Calculated properties

Formula, Symmetry, System, Theory, Remark, Result, measured
Gd2CN2O2, "P-3m1, #164", (0001) in-plane biaxial strain of +0.75%, r2SCAN, -, harmonic average of the effective mass of holes over crystal directions 3.623 m_e; maximum atom-resolved spin moment 6.919 μB; E_strain 1.028 meV atom⁻¹; avg. in-plane stress (+ = tension) 1.494 GPa, -
MgAu2SiSe4, "I-42m, #121", -, PBEsol, without LO-TO splitting, ω_max(Γ) 383 cm-1, -
SnPt2S4Se2, "P3m1, #156", "+1.5% equibiaxial strain in (0001), other strain components zero", HSE06+D3, -, calculated min. direct gap 1.622 eV; E_strain 6.104 meV atom⁻¹; avg. in-plane stress (+ = tension) 3.111 GPa, -
BaAg2SiO3Se, Cmm2, -2% biaxial strain in the (100) plane, HSE06, -, calculated min. direct gap 1.837 eV; harmonic average of the effective mass of holes over crystal directions 1.296 m_e; E_strain 3.457 meV atom⁻¹; avg. in-plane stress (+ = tension) -1.553 GPa, -
CdZnTe2, "P3m1, #156", -, r2SCAN, -, average volume per atom 31.8 Å3/atom, -
Hf3NbCN3, "Amm2, #38", (001) in-plane biaxial strain of -1.5%, PBEsol+DMFT, -, max. long-lived d moment (PM state) 0.117 μB; largest equal-time local magnetic moment of any d shell 1.627 μB; quasiparticle mass renormalization 1.063, -
cubic perovskite SrSnO3, -, -, r2SCAN, doubtful, harmonic average of the effective mass of holes over crystal directions 1.029 m_e, -
BaCdAsF, "P4/nmm, #129", -, r2SCAN, -, average volume per atom 23.5 Å3/atom, -
Cu2MoTe4, "I-42m, #121", -, rev-vdW-DF2, -, minimum optical phonon frequency ω_min at the Γ point (imaginary modes negative) 59.30 cm-1, -
Cu3Ag2Zn, "Cmmm, #65", -, r2SCAN, -, average volume per atom 13.8 Å3/atom, -
ZrSe2, "P6_3mc, #186", -, HSE06+D3(BJ), -, calculated bandgap 0.76 eV, "ZrSe2 (P-3m1): band gap = 1.12 eV (single crystal, optical absorption)"
YCuNiGe2, I-4m2, -, HSE06, -, electronic density of states near the Fermi level (within about 0.2 eV) 0.271 states/eV per atom, -
NaNbS2, "P-6m2, #187", (0001) in-plane biaxial strain of -1%, LDA+SOC, -, harmonic average of the effective mass of holes over crystal directions 0.663 m_e, -
Fe4AlSi3, "P4/mmm, #123", (100) in-plane biaxial strain of -0.8%, PBEsol, -, electronic density of states near the Fermi level (within about 0.2 eV) 0.437 states/eV per atom; E_strain 2.246 meV atom⁻¹; avg. in-plane stress (+ = tension) -4.314 GPa, -
BaSiO3, P212121, -2.4% biaxial strain in the (100) plane, TM, -, calculated bandgap 4.75 eV, -
BaCeGe2, "Cmcm, #63", -, HSE12s, -, calculated bandgap 0.00 eV, -
Pb2RuTaO6, "P4/mmm, #123", -, r2SCAN, -, crystal density 10.14 g/cm³; ⟨d_NN⟩ 2.128 angstrom; lattice constant a 4.022 angstrom; c lattice constant 8.021 angstrom; average nearest-neighbor distance at the 6-coordinate Ru site 2.024 angstrom, -
Ni2CoTaO6, "R3, #146", -, PBEsol+DMFT, -, calculated bandgap 3.09 eV, -
Zr4Cu3, "I4/mmm, #139", -, EAM (force field), -, average volume per atom 17.3 Å3/atom, -
Pd2VMo2Se10, P-3m1, -, r2SCAN+rVV10, doubtful: it includes the strain energy of another functional's geometry, formation energy -0.43 eV per atom, -
TiAu4, "Pnma, #62", -, r2SCAN, -, electronic density of states near the Fermi level (within about 0.4 eV) 0.425 states/eV per atom, -
Y3Cu4As4, "Immm, #71", -, PET-OMat-S (machine-learned potential), -, minimum optical phonon frequency ω_min at the Γ point (imaginary modes negative) 31.72 cm-1, -
Cu3AgCd2Si2O4Te4, "C2, #5", -, PBEsol, -, harmonic average of the effective mass of holes over crystal directions 0.600 m_e, -
Ca3Cu2Zn2P4, "P-3m1, #164", -, HSE06, -, calculated min. direct gap 1.135 eV, -